Simulation summary

compound & symmetry & system & method & remark & result & measured \\
\hline
Y$_3$LuO$_6$ & R3 & neutral F interstitial (F$_{\mathrm{i}}$), periodic cell with 30 atoms & PBE & - & calculated maximum gap around the Fermi energy 4.578 eV; calculated highest occupied to lowest unoccupied eigenvalue gap 0.000 eV & - \\
mullite-type Bi$_2$Al$_4$O$_9$ & - & - & HSEsol & - & calculated maximum gap around the Fermi energy 3.941 eV; calculated highest occupied to lowest unoccupied eigenvalue gap 3.941 eV & - \\
Mg2SSe & P3m1 & - & HSEsol & - & calculated maximum gap around the Fermi energy 3.659 eV; calculated highest occupied to lowest unoccupied eigenvalue gap 3.659 eV & - \\
Al5GaN6 & P31m & - & TASK & - & calculated maximum gap around the Fermi energy 5.267 eV; calculated highest occupied to lowest unoccupied eigenvalue gap 5.267 eV & - \\
GaAl2B3N6 & Cm & neutral N vacancy (next to 2 Al and 2 B), 36-atom cell & PBEsol & - & calculated maximum gap around the Fermi energy 1.509 eV; calculated highest occupied to lowest unoccupied eigenvalue gap 0.233 eV & - \\
PbO & - & ultrathin sheet & PBE & - & calculated maximum gap around the Fermi energy 2.503 eV; calculated highest occupied to lowest unoccupied eigenvalue gap 2.503 eV & - \\
Cs2AgInCl6 double perovskite & Fm-3m, cubic & Va(Cs) (q = 0), 30-atom host supercell & PBE & - & calculated maximum gap around the Fermi energy 1.068 eV; calculated highest occupied to lowest unoccupied eigenvalue gap 0.000 eV & - \\
Ga$_5$BAs$_6$ & Pmm2 & Sb substituting for As (Sb$_{\mathrm{As}}$) (site 4 of 4), substitution level 1/12 & HSE06@PBE & - & calculated maximum gap around the Fermi energy 1.003 eV; calculated highest occupied to lowest unoccupied eigenvalue gap 1.003 eV & - \\
GaSe & - & ultrathin sheet & MS2 & - & calculated maximum gap around the Fermi energy 2.417 eV; calculated highest occupied to lowest unoccupied eigenvalue gap 2.417 eV & - \\
ordered Hf$_{0.2}$Zr$_{0.8}$O$_2$ & I4/m & Nb substituting for Hf (Nb$_{\mathrm{Hf}}$), substitution level 1/4 & HSE03 & - & calculated maximum gap around the Fermi energy 2.334 eV; calculated highest occupied to lowest unoccupied eigenvalue gap 1.556 eV; cell spin magnetic moment 1 Bohr magnetons; maximum local spin moment 0.581 Bohr magnetons & - \\
CaCdF$_4$ & R$\bar{3}$m & neutral Cd-on-Ca antisite (Cd$_{\mathrm{Ca}}$), periodic cell with 24 atoms & HSE06@PBE & - & calculated maximum gap around the Fermi energy 6.048 eV; calculated highest occupied to lowest unoccupied eigenvalue gap 6.048 eV & - \\
ordered Ga$_{0.75}$Al$_{0.25}$N & P$\bar{4}$3m & neutral Ga-on-Al antisite (Ga$_{\mathrm{Al}}$), periodic cell with 32 atoms & HSE06@PBE & - & calculated maximum gap around the Fermi energy 3.528 eV; calculated highest occupied to lowest unoccupied eigenvalue gap 3.528 eV & Ga0.75Al0.25N (alloy, P63mc): band gap 3.95 eV (film, 106 nm, 300 K, spectroscopic ellipsometry) \\
NbSe$_2$Br$_2$ & - & ultrathin sheet & PBEsol & - & calculated maximum gap around the Fermi energy 1.033 eV; calculated highest occupied to lowest unoccupied eigenvalue gap 1.033 eV & - \\
ordered W$_{0.5}$Mo$_{0.5}$S$_{1.5}$Se$_{0.5}$ & P3m1 & - & GFN1-xTB (tight binding) & doubtful: it relaxed to a cell whose proportions differ from the given one's by over 8% & calculated maximum gap around the Fermi energy 1.296 eV; calculated highest occupied to lowest unoccupied eigenvalue gap 1.296 eV & - \\
Cd$_5$MgS$_2$Se$_4$ & P3m1 & Ga substituting for Cd (Ga$_{\mathrm{Cd}}$) (site 1 of 5), doped with 20% gallium & r2SCAN & - & calculated maximum gap around the Fermi energy 0.287 eV; calculated highest occupied to lowest unoccupied eigenvalue gap 0.000 eV & - \\
MgSnO$_2$ & Pm & - & LDA & - & calculated maximum gap around the Fermi energy 1.575 eV; calculated highest occupied to lowest unoccupied eigenvalue gap 1.575 eV & - \\
cubic KTaO$_3$ & - & neutral O vacancy (V$_{\mathrm{O}}$), periodic cell with 35 atoms & r2SCAN & doubtful: the moment doesn't fit the electron count, so bands are partly filled on this k-mesh & calculated maximum gap around the Fermi energy 2.419 eV; calculated highest occupied to lowest unoccupied eigenvalue gap 0.000 eV & undoped KTaO3 (Pm-3m): band gap 3.4 eV \\
ordered Ge$_{0.625}$Si$_{0.375}$ & Cm & neutral Si-on-Ge antisite (Si$_{\mathrm{Ge}}$) (site 4 of 10), periodic cell with 32 atoms & r2SCAN0 & - & calculated maximum gap around the Fermi energy 1.557 eV; calculated highest occupied to lowest unoccupied eigenvalue gap 1.557 eV & - \\
Tl$_3$Al$_3$P$_3$SbAs$_2$ & P31m & neutral Tl vacancy (V$_{\mathrm{Tl}}$) (next to 3 P and 1 Sb), periodic cell with 36 atoms & HSEsol & - & calculated maximum gap around the Fermi energy 0.313 eV; calculated highest occupied to lowest unoccupied eigenvalue gap 0.194 eV; cell spin magnetic moment 2.998 Bohr magnetons; maximum local spin moment 0.319 Bohr magnetons & - \\
ordered Zr$_{0.25}$Hf$_{0.75}$O$_2$ & P2/m & - & r2SCAN+rVV10 & - & calculated maximum gap around the Fermi energy 4.315 eV; calculated highest occupied to lowest unoccupied eigenvalue gap 4.315 eV & - \\
ordered Ge$_{0.5}$Si$_{2.5}$N$_4$ & Pm & - & HSE06 & - & calculated maximum gap around the Fermi energy 5.521 eV; calculated highest occupied to lowest unoccupied eigenvalue gap 5.521 eV & - \\
ordered Ge$_{0.3}$Si$_{0.7}$ & Cm & Al substituting for Si (Al$_{\mathrm{Si}}$) (site 6 of 7), substitution level 1/21 & GFN1-xTB (tight binding) & - & calculated maximum gap around the Fermi energy 0.304 eV; calculated highest occupied to lowest unoccupied eigenvalue gap 0.000 eV & Ge0.3Si0.7 (alloy, amorphous): optical gap 1.5 eV (film, hydrogenated (a-Si1-xGex:H)) \\
InGa2AlO6 & Cm & neutral Al-on-Ga antisite (site 2 of 2), 30-atom cell & LDA & - & calculated maximum gap around the Fermi energy 2.042 eV; calculated highest occupied to lowest unoccupied eigenvalue gap 2.042 eV & - \\
MnAl$_2$O$_4$ & I4$_1$/amd & Pb substituting for Al (Pb$_{\mathrm{Al}}$), substitution level 1/8 & PBEsol & - & calculated maximum gap around the Fermi energy 1.794 eV; calculated highest occupied to lowest unoccupied eigenvalue gap 0.000 eV & - \\